crystal  symmetry  system  measured  theory  remark  result
CdZnSe2(11-20) surface  R3m  8.3 Å thick layer  bulk CdZnSe2 (alloy, F-43m): band gap 2.1 eV (experimental value quoted from Adachi's 2009 compilation)  AM05  -  calculated band gap 1.87 eV
AgGaTe2  I-42d  Ti substituting for Ga, 1 in 8  -  LDA  -  net spin moment of the cell 0.926 μB; largest spin moment on one atom 0.981 μB
Ba3ZrTi2O9  Cmm2  neutral O vacancy (next to 1 Ti), 30-atom cell, from the pure elements  -  SevenNet-0+D3(BJ) (machine-learned potential)  -  formation energy 5.35 eV
tetragonal diiron boride  -  neutral vacant B site, 24 atoms/cell  -  r²SCAN  -  density of states within about 0.4 eV of the Fermi level 0.564 states/eV per atom; spin polarisation near the Fermi level -44.82 %; net spin moment of the cell 38.13 μB; largest spin moment on one atom 2.611 μB
hexagonal lithium peroxide  -  substitutional N on the O site, 1-in-16 replacement  undoped LiO (P63/mmc): optical gap 3.0 eV (powder, 295 K, UV/Vis diffuse reflectance)  PBE+D3(BJ)  -  calculated widest gap near the Fermi level 0.634 eV; calculated gap between filled and empty levels 0.000 eV
HfZr2TaS8  -  substitutional Lu on the Zr site (site 1 of 2) in a sheet, 1-in-4 replacement  -  PBEsol  -  work function 5.36 eV
orthorhombic bismuth selenide  -  -  Bi2Se3 (R-3m): formation enthalpy -139.6 kJ/mol (powder, 298 K, EMF of concentration cells)  LAK  doubtful: it includes the strain energy of another functional's geometry  formation energy -0.34 eV per atom
GeSi2  C2/m  (001) surface, 10.1 Å film, hydrogen-capped  -  PBE  -  distance between the film's outermost nuclei other than H 9.794 Å; shortest distance between two atoms other than H 2.359 Å
Ti5AlSiC3  R3m  neutral vacant C site (site 1 of 3), 40 atoms/cell  -  PBEsol  -  density of states within about 0.4 eV of the Fermi level 0.400 states/eV per atom
Mg4SnSi3N8  R3m  -  -  PBE  -  bulk modulus 135 GPa
HgZnSeTe  R3m  -  -  LDA  doubtful: it includes the strain energy of another functional's geometry  formation energy -0.29 eV per atom
R-niobium pentoxide(100) surface  C2/m  12.9 Å thick layer  Nb2O5 (phase not stated): electron affinity 4.33 eV  HSE06@PBE  -  electron affinity 3.57 eV
ReCoP  Pnma  (010) surface, 5.6 Å film  -  PBEsol  -  surface energy 2.66 J/m²
D022 TiAl3  I4/mmm  (100) surface, 11.5 Å film  -  PBE  -  density of states within about 0.2 eV of the Fermi level 0.641 states/eV per atom
titanium carbide  Immm  -  -  PBE  -  density of states within about 0.4 eV of the Fermi level 0.163 states/eV per atom; Drude plasma energy (mean over directions) 3.600 eV; resistivity times mean free path, ρλ (mean over directions) 23.18 10⁻¹⁶ Ω m²
Hf2ZrTi2N5(010) surface  Imm2  6.6 Å thick layer  -  PBEsol  -  density of states within about 0.2 eV of the Fermi level 0.393 states/eV per atom
In2BrI(010) surface  Amm2  7.0 Å thick layer  -  LDA  -  surface energy 0.28 J/m²
SrHfNb2O8  Cm  -  -  PBEsol  -  volume 13.3 Å³ per atom
CdSnSb2(11-20) surface  P3m1  4.6 Å thick layer  -  PBEsol  -  ionization potential 5.03 eV
MgZn3S4  P3m1  -  Zn0.75Mg0.25S (alloy, P63mc): band gap 3.95 eV (film, 300 K, optical transmission)  HSE06  -  calculated widest gap near the Fermi level 3.568 eV; calculated gap between filled and empty levels 3.568 eV
Na2CuTiS4  P-6m2  -  -  PBE  -  density of states within about 0.4 eV of the Fermi level 0.532 states/eV per atom
rocksalt rubidium fluoride(001) surface  -  8.4 Å thick layer  -  PBEsol+D3(BJ)  -  ionization potential 5.43 eV
ZrCuSiAs  P4/nmm  neutral As interstitial, 32-atom supercell, referenced to the pure elements  -  rev-vdW-DF2  doubtful: it includes the strain energy of another functional's geometry  formation energy 4.09 eV
Ga2AlAs3  P3m1  neutral As interstitial, 24 atoms/cell  -  PBEsol  doubtful: the moment doesn't fit the electron count, so bands are partly filled on this k-mesh  calculated gap between filled and empty levels 0.000 eV